Computed values

DFT (LDA) predicts that Mg₅Ga (R32) has a volume per atom of 20.2 Å³ per atom.
DFT (LDA) gives Ga3AlP2Sb2 (P3m1) a volume per atom of 23.7 Å³ per atom.
DFT (r2SCAN) gives YGaN₂ (P-4m2) a volume per atom of 14.7 Å³ per atom.
hybrid DFT (HSE06) predicts that CaMgO2 (P4/nmm) has a volume per atom of 12.7 Å³ per atom.
optB88-vdW gives L12 HfPt3 (Pm-3m) a volume per atom of 16.4 Å³ per atom. As measured, HfPt3 (P63/mmc) has a volume of 15.83 Å³/atom (diffraction).
hybrid DFT (HSE06) gives CsVS₃ (C222₁) a volume per atom of 26.9 Å³ per atom.
SOGGA gives beta-PbO2 (P42/mnm) (+0.75% uniaxial strain along [100]) a volume per atom of 14.1 Å³ per atom. Experiment gives unstrained PbO2 (P42/mnm) a volume of 13.88 Å³/atom (diffraction).
AM05 gives SnCSi₃ (Cm) a volume per atom of 17.9 Å³ per atom.
hybrid DFT (HSE06) gives ScNiPdIn (F-43m) a volume per atom of 16.4 Å³ per atom.
HSE12s predicts that Sc₂SeO (R-3m) has a volume per atom of 15.1 Å³ per atom.
r2SCAN+D3(BJ) gives Ba4MgTe5 (R-3m) a volume per atom of 39.4 Å³ per atom.
DFT (r2SCAN) gives ZnAlBiTe (R3m) a volume per atom of 30.4 Å³ per atom.